DFT results

vdW-DF-cx run on Co2ZnSi(110) surface (#225), 7.9 Å thin film finished: E_vac − E_F = 4.9 eV
DFT-LDA run on CaScTaIr2(100) surface (#119), 6.5 Å thin film finished: E_vac − E_F = 4.0 eV
r²SCAN run on Ti5SiO12 (P1) (remark: doubtful: it includes the strain energy of another functional's geometry) finished: enthalpy of formation = -3.2 eV atom⁻¹
DFT-LDA run on Y2ScGe2(100) surface (#127), 14.5 Å thin film finished: E_vac − E_F = 3.3 eV
r2SCAN+rVV10 run on CuSiO3 (#51), Zn at the Cu position, substituted fraction x = 1/8 (remark: not the ground state) finished: lattice parameter a = 8.586 angstrom, b lattice parameter = 2.836 angstrom, lattice constant c = 4.597 angstrom, ⟨d⟩ from the doped site to its 4 NNs = 1.951 angstrom, atomic volume change ΔΩ/Ω_0 = -0.103 %
DD-r2SCANH run on PtS (#84), Si at the S position, 6.25% Si substitution finished: calculated max. energy gap near E_F = 0.567 eV, calculated occupied-unoccupied gap = 0.567 eV [measured: PtS (tetragonal, B17, P42/mmc): band gap 0.64 eV (polycrystal, thermal gap, p-type)]
GGA-PBEsol run on Ag2HgGeSe2Te2 (Fmm2), (110) surface, 9.2 Å film finished: EA = 4.4 eV
r²SCAN run on MnPt7 (#139), Co at the Mn position, substituted fraction x = 1/4 finished: lattice parameter a = 5.553 angstrom, lattice constant c = 7.836 angstrom, ⟨d⟩ from the doped site to its 12 NNs = 2.761 angstrom, atomic volume change ΔΩ/Ω_0 = -0.365 %
LMBJ run on BaSrGe2N4 (I-4) finished: directionally averaged hole effective mass (harmonic mean) = 1.177 m₀
r²SCAN run on Ti3Co2 (#123), Ir at the Co position (13-fold site), substituted fraction x = 1/16 finished: electronic density of states near the Fermi level (within about 0.4 eV) = 0.786 states/eV per atom, degree of spin polarisation around E_F = 34.31 %, maximum local spin moment = 1.403 μ_B
HSE run on SiS, neutral S vacancy in a sheet, supercell of 48 atoms, under silicon-rich conditions (remark: doubtful: it includes the strain energy of another functional's geometry) finished: formation enthalpy = 1.4 eV
optPBE-vdW run on Sc6ZrSe8 (#139), neutral Zr self-interstitial, 30-atom supercell, referenced to the pure elements (remark: doubtful) finished: formation enthalpy = 0.7 eV
GGA-PBEsol run on Mo2Al(10-11) surface (#164), 6.6 Å thin film finished: electronic density of states near the Fermi level (within about 0.2 eV) = 0.650 states/eV per atom
MACE-MPA-0 (machine-learned potential) run on NiSn4(100) surface (#125), 12.5 Å thin film finished: surface energy γ = 0.5 J/m2
r²SCAN run on SiO2 (Ibam) finished: volume = 13 Å^3/atom [measured: SiO2 (P3221): volume 12.56 Å³/atom (diffraction)]
revPBE0 run on Mg11MnB4N12 (#38), well-separated dopants (remark: doubtful: it includes the strain energy of another functional's geometry) finished: binding energy E_b of the defect pair (negative for attraction) = 0.036 eV
vdW-DF3-opt2 run on ordered Ga0.5Al0.5Te0.5Se0.5 (#156), neutral antisite Te on the Se sublattice (site 1 of 4), 48-atom supercell, referenced to the pure elements finished: formation enthalpy = 0.4 eV
TASK run on rocksalt GaTe(110) surface (#225), 10.2 Å thin film finished: electronic density of states near the Fermi level (within about 0.2 eV) = 0.346 states/eV per atom
GGA-PBEsol run on Sr2N2I (#15), O at the N position, substituted fraction x = 1/12 finished: electronic density of states near the Fermi level (within about 0.4 eV) = 0.364 states/eV per atom
GGA-PBEsol run on Na2AuSn3 (#194), Cd at the Na position (6-fold site), substituted fraction x = 1/8 finished: ΔE_sub = 1.0 eV
HSE run on Ag2CuTiS4 (#121), Sc at the Ti position, substituted fraction x = 1/4 finished: electronic density of states near the Fermi level (within about 0.4 eV) = 0.487 states/eV per atom
r²SCAN run on TiPtSi2 (Pmn21), Ga substituting for Si (next to 4 Pt, 3 Si and 3 Ti), 1 in 16 finished: electronic density of states near the Fermi level (within about 0.4 eV) = 0.421 states/eV per atom
r²SCAN run on Cu4Ge2SeS5 (P1) finished: volume = 19 Å^3/atom
r²SCAN run on SrPd4Si (#51), Y at the Sr position, substituted fraction x = 1/4 finished: lattice parameter a = 7.834 angstrom, b lattice parameter = 3.837 angstrom, lattice constant c = 7.035 angstrom, ⟨d⟩ from the doped site to its 13 NNs = 3.170 angstrom, atomic volume change ΔΩ/Ω_0 = -2.173 %
r2SCAN+rVV10 run on RhPtSi (#216), Fe at the Pt position, substituted fraction x = 1/8 finished: ΔE_sub = 1.6 eV
SevenNet-l3i5 (machine-learned potential) run on Cu2ZnSnO4 (#25), In at the Cu position (site 1 of 2), substituted fraction x = 1/8 (remark: doubtful: it includes the strain energy of another functional's geometry) finished: ΔE_sub = -1.2 eV
vdW-DF3-opt1 run on GeBi4Te7 (#164), Rh at the Bi position (site 2 of 2), substituted fraction x = 1/16 finished: calculated max. energy gap near E_F = 0.482 eV, calculated occupied-unoccupied gap = 0.482 eV [measured: undoped GeBi4Te7 (P-3m1): band gap 0.21 eV (powder, temperature dependence of resistivity in the intrinsic region)]
HSE run on PtAu3 (R-3m), (11-20) surface, 8.5 Å film finished: calculated band gap E_g = 0.0 eV
r2SCAN+rVV10 run on 1T-TiSe2, Pb at the Ti position, substituted fraction x = 1/9 finished: lattice parameter a = 3.611 angstrom, lattice constant c = 6.068 angstrom, ⟨d⟩ from the doped site to its 6 NNs = 2.781 angstrom, atomic volume change ΔΩ/Ω_0 = 3.682 %
SevenNet-0+D3(BJ) (machine-learned potential) run on NiAs-type BaO finished: enthalpy of formation = -2.6 eV atom⁻¹ [measured: BaO (Fm-3m): formation enthalpy -553.5 kJ/mol]
BEEF-vdW run on SrCuO2 (Cmcm) finished: electronic density of states near the Fermi level (within about 0.4 eV) = 0.172 states/eV per atom
r²SCAN run on Al3B2As5 (#119) finished: lattice parameter a = 3.728 angstrom, lattice constant c = 27.31 angstrom, density ρ = 4.176 g/cm^3, average nearest-neighbor distance ⟨d_NN⟩ = 2.291 angstrom, minimum distance between any two atoms = 2.183 angstrom